CaSnO3 (calcium stannate) (Pnma) was studied in r²SCAN+rVV10, corrected for spin-orbit coupling, where its theoretical smallest valence-to-conduction band separation at the same k-point equals 3.44 eV.
Within PBE, PbVO5SeF (Pbca) is found to have an E_form of -1.7 eV/atom.
Within r²SCAN+D4, chromium aluminum carbide MAX phase (P63/mmc) is found to have an effective isotropic shear modulus μ of 137 GPa, an isotropic modulus of elasticity E of 325 GPa, an aggregate Poisson's ratio of 0.183, an elastic stiffness c11 of 355 GPa, an elastic stiffness c12 of 66.1 GPa and an elastic stiffness c13 of 85.7 GPa. Measurements on it find a shear modulus of 121 GPa (ceramic), a Young's modulus of 288 GPa and a Poisson's ratio of 0.2.
C14 Al2Hf was studied in rev-vdW-DF2, where its lattice constant a equals 5.230 Å and its c-axis length equals 8.667 Å. As measured, it has a = 5.23, c = 8.651 Å (Zn2Mg type).
Within revPBE, monazite-type strontium chromate is found to have a lattice constant a of 6.914 Å, a lattice constant b of 7.595 Å, a c-axis length of 8.820 Å and a unit-cell angle β of 125.81 degrees. Experiment gives SrCrO4 (P21/c) a = 7.065, b = 7.376, c = 6.741 Å (monazite-type, P21/n setting, powder XRD, on the paper's own axes).
Within RPBE, La10OSe14 (I41/acd) is found to have a lattice constant a of 16.172 Å and a c-axis length of 21.424 Å. In experiments on it, a = 15.888, c = 21.014 Å (153 K, diffraction).
Within vdW-DF-cx, beta-AuTi3 (Pm-3n) is found to have an E_form of -0.4 eV/atom.
In3Lu5 (P63/mcm) was studied in PBE, where its E_form equals -0.3 eV/atom.
Within LDA, Reuss's bound, as under hydrostatic pressure, α-PbAlO4B is found to have a bulk modulus B_0 of 76 GPa.
α-tin was studied in PBE (remark: the same as without the splitting, since it has no polar mode), where its highest phonon frequency as q → 0 including the nonanalytic term equals 172 1/cm. Experiment gives it a zone-centre LO phonon of 200 cm⁻¹ (298 K, semiconducting form).
Pd(IO3)2 (palladium iodate) (Pbca) (on the r2SCAN+rVV10 structure) was studied in PBE0, where its theoretical bandgap equals 3.6 eV.
Within PBEsol, K2SO4 (potassium sulphate) (Pnma) is found to have a theoretical smallest valence-to-conduction band separation at the same k-point of 5.42 eV.